DFT results

Q: What does evGW0@PBEsol give for rhombohedral In2GaAlN4 (R3m, #160)?
A: The theoretical band gap is 1.3 eV.

Task: estimate the rSCAN result for cubic ordered NiGa0.5Al0.5 (Fm-3m, #225).
Answer: formation energy -0.5 eV/atom

Task: estimate the GGA-PBEsol result for orthorhombic Y2RuPdZn (Imm2, #44).
Answer: elastic Debye temperature 269.5 K

Experiment gives Cs2AgBiCl6 (Fm-3m) a volume of 31.43 Å³/atom (293 K, diffraction).
Task: estimate the GGA-PBEsol result for Cs2AgBiCl6 double perovskite (Fm-3m).
Answer: volume 30 Å³/atom

Q: What does PET-OMAD-S (machine-learned potential) give for monoclinic ordered Ta0.5Nb0.5W (Pm, #6)?
A: The lowest optical phonon at the zone centre (negative if imaginary) is 121.1 cm⁻¹.

Q: What does GGA-PBEsol give for B20 cobalt monosilicide (P213, #198) (uniaxial [111] strain of +3%, laterally clamped)?
A: The lowest optical phonon at the zone centre (negative if imaginary) is 180.4 cm⁻¹.

Task: estimate the vdW-DF2 result for MgZn4SSe4 (R3m).
Answer: volume 25 Å³/atom

Task: estimate the HSE06 result for tetragonal BaRh2P2 (I4/mmm, #139).
Answer: lowest optical phonon at the zone centre (negative if imaginary) 82.54 cm⁻¹